DFT results

1. Sc6As5Te in #12: PBEsol volume 20.5 Å³/atom
2. Rb2GeSe3 in #12: r2SCAN+rVV10 volume 33.5 Å³/atom [experimental value: volume 33.99 Å³/atom (diffraction)]
3. CsTaSBr4 in #5: r²SCAN volume 34.7 Å³/atom
4. PbSi3Te4 in #160: r2SCAN+rVV10 volume 28.9 Å³/atom